DFT results

Task: estimate the HSEsol result for MgZn2Se3 (Cmc2_1).
Answer: electronic dielectric constant 5.37, frequency of the lowest Γ-point optical mode 54 1/cm and highest zone-centre vibrational frequency including the LO shift 315 1/cm

Task: estimate the r²SCAN result for tetragonal BaO2 (I4/mmm).
Answer: electronic dielectric constant 3.36, frequency of the lowest-lying optical mode 169 1/cm and highest zone-centre vibrational frequency including the LO shift 908 1/cm

Task: estimate the r²SCAN result for Pb3Tb14Se24 (C2).
Answer: electronic dielectric constant 9.45

Q: What does r2SCANh give for monocalcium aluminate (P2_1/m)?
A: The electronic dielectric constant is 3.00, the frequency of the lowest Γ-point optical mode is 160 1/cm and the highest zone-centre vibrational frequency including the LO shift is 856 1/cm.

Q: What does r2SCAN0 give for Sr3Ga4O9 (P-1)?
A: The electronic dielectric constant is 2.88, the frequency of the lowest Γ-point optical mode is 64 1/cm and the highest zone-centre vibrational frequency including the LO shift is 802 1/cm.

Q: What does r2SCAN0 give for strontium aluminate (P2_1)?
A: The electronic dielectric constant is 2.60, the frequency of the lowest Γ-point optical mode is 72 1/cm and the highest zone-centre vibrational frequency including the LO shift is 964 1/cm.

Q: What does HSE06, on the structure from r2SCAN+U give for γ-Fe2SiO4 (Fd-3m)?
A: The electronic dielectric constant is 3.86.
Measurements on Fe2SiO4 (Pnma) find an electronic permittivity of 3.35 (along a, 295 K, oscillator fit to polarized infrared reflectance).

Task: estimate the HSE result for monoclinic SrBiO3.
Answer: electronic dielectric constant 5.69, frequency of the lowest Γ-point optical mode 59 1/cm and highest zone-centre vibrational frequency including the LO shift 588 1/cm